Lattice constant c, by material and method

stannite Cu2HgGeTe4 (I-42m). Measurements give 11.928 Å (tetragonal) and 11.937 Å (tetragonal). Calculations give 11.99 Å with r2SCAN meta-GGA and 11.9 Å with GGA-PBEsol.

MnAu4 (I4/m). Measurements give 4.03 Å (D1a) and 4.04 Å (Ni4Mo type, ordered, X-ray powder diffraction). Calculations give 4.007 Å with r2SCAN meta-GGA, 4.016 Å with GGA-PBE and 3.958 Å with GGA-PBEsol.

Zn2InAlO5 (P63/mmc). Experiment gives 22.56 Å ((1,2)-type). Calculations give 22.34 Å with GGA-PBEsol and 22.34 Å with r2SCAN meta-GGA.

Na5NiSO2 (P4/mmm). Experiment gives 8.141 Å (diffraction). Calculations give 7.993 Å with GGA-PBEsol and 8.091 Å with GGA-PBE.

ZrCl (R-3m). In the lab it is 26.66 Å (diffraction) and 26.693 Å (powder, X-ray diffraction). Calculations give 26.54 Å with PBE+D3(BJ).

NaBeSb (P63/mmc). Experiment gives 9.32 Å (single crystal, powder and single-crystal diffraction). Calculations give 9.318 Å with HSE06 hybrid DFT, 9.271 Å with r2SCAN meta-GGA and 9.168 Å with GGA-PBEsol.

rhombohedral NiSe. Experiment gives 3.28 Å (X-ray diffraction), 3.333 Å (millerite type) and 3.351 Å (millerite type, below room temperature, hexagonal cell, X-ray diffraction). Calculations give 3.291 Å with GGA-PBEsol, 3.329 Å with rev-vdW-DF2 and 3.318 Å with r2SCAN meta-GGA.

Co4Zr4Ge7 (I4/mmm). In the lab it is 5.229 Å (V-phase). Calculations give 5.245 Å with GGA-PBE.